| Crystal | Space group | System | Functional | Result | experimental value |
|---|---|---|---|---|---|
| Ag1 Al1 S2 | P3m1, #156 | +1.5% biaxial strain in the (0001) plane | DFT (PBEsol) | cell volume per atom 18 Å³/atom | unstrained Ag1 Al1 S2 (P3m1): volume = 18.14 Å³/atom (diffraction) |
| PdNi2Al | P4/mmm | -1.5% uniaxial strain along [001], other dimensions held | DFT (PBEsol) | net magnetic moment μ 0.2 Bohr magnetons per atom | - |
| kesterite Cu2ZnSnS4 | - | +2% uniaxial strain along [001] | evGW0@r2SCAN | calculated Eg^dir 1.020 eV | - |
| Al1 Ni2 | Cmc2_1, #36 | - | r2SCAN-L | cell volume per atom 12 Å³/atom | - |
| Ga2AsP | Cmmm | - | PET-OMat-S+D3(BJ) (machine-learned potential) | cell volume per atom 23 Å³/atom | - |
| Ca1 N1 Nb1 O2 | I4cm, #108 | - | SCAN | calculated Eg 1.7 eV | Ca1 N1 Nb1 O2 (Pnma): optical gap = 1.9 eV (powder, diffuse reflectance onset) |
| rutile SnO2 | P4_2/mnm, #136 | +1.5% biaxial strain in the (100) plane, other dimensions held | PET-OMat-S+D3(BJ) (machine-learned potential) | strain-induced change in total energy 7.130 meV atom⁻¹; average in-plane stress (σxx + σyy)/2 (tensile > 0) 5.991 GPa | - |
| Ba3 In1 O1 | Pm-3m, #221 | - | TM | ΔEf -1.3 eV per atom | - |